DFT results

| Compound | Symmetry | Case | Theory | Remark | Result | lab value |
|---|---|---|---|---|---|---|
| monoclinic Cu2ZnGa2Se5 | Cm | - | AM05+U | - | calculated direct gap E_g,dir 0.272 eV | - |
| beta-gallium nitride | - | biaxially strained by +1% in the (110) plane | HSE06 | - | calculated direct gap E_g,dir 2.830 eV | unstrained GaN (cubic, F-43m): band gap 3.3 eV |
| rhombohedral In3GaPAs3 | R3m | - | HSEsol+SOC | - | calculated direct gap E_g,dir 0.154 eV | - |
| In2Ga2PSbAs2 | Pm | on the lattice of In2Al2PSbAs2 | HSE03+SOC | - | calculated direct gap E_g,dir 0.268 eV | - |
| rhombohedral In3GaSe2S2 | R3m | - | HSE06+D3(BJ) | - | calculated direct gap E_g,dir 1.496 eV | - |
| trigonal MgTlBiCl6 | P312 | biaxially strained by -2.4% in the (11-20) plane | r2SCAN | - | calculated direct gap E_g,dir 3.952 eV | - |
| rhombohedral NaIrS2 | R-3m | - | GW (G0W0 from r2SCAN) | - | calculated direct gap E_g,dir 2.046 eV | - |
| rhombohedral Sn4SSeTe2 | R3m | +3.6% biaxial (11-20) strain at constant perpendicular cell length | revPBE0 | doubtful: the cells may differ in a second way, such as a distortion that only some of them made, so their differences needn't come from the stated change | calculated direct gap E_g,dir 1.375 eV; energy relative to the unstrained structure 14.30 meV/atom | - |
| Al2O3 | P63/mmc | - | r2SCAN | - | calculated direct gap E_g,dir 5.235 eV | Al2O3 (R-3c): band gap 9.0 eV |
| Ba2YAsO6 | Fm-3m | on the lattice of Ba2ScAsO6 | HSE06 | - | calculated direct gap E_g,dir 6.101 eV | - |
| tetragonal AlBP2 | P-4m2 | +1% biaxial (001) strain at constant perpendicular cell length | HSE06 | - | calculated direct gap E_g,dir 1.598 eV | - |
| orthorhombic aluminum niobate | P21212 | - | GW (G0W0 from r2SCAN) | - | calculated direct gap E_g,dir 4.189 eV | - |
| rhombohedral boron nitride | - | +2% uniaxial deformation along [11-20], cell otherwise fixed | DD-RSH-CAM | - | calculated direct gap E_g,dir 7.202 eV | BN (hexagonal (h-BN), P63/mmc): smallest direct gap 6.45 eV (film, doped, 300 K, photocurrent excitation spectroscopy) |
| tetragonal In6ZnGeN8 | P-42m | - | HSE06 | - | calculated direct gap E_g,dir 0.707 eV | - |
| wurtzite gallium phosphide | P63mc | +1.5% biaxial (11-20) strain at constant perpendicular cell length | MS-B86bl | - | calculated direct gap E_g,dir 1.606 eV | GaP (wurtzite, P63mc): band gap 2.13 eV (nanostructure, 4 K) |
| rhombohedral MgHfSe3 | R-3 | - | GLLB-SC | - | calculated direct gap E_g,dir 2.850 eV | - |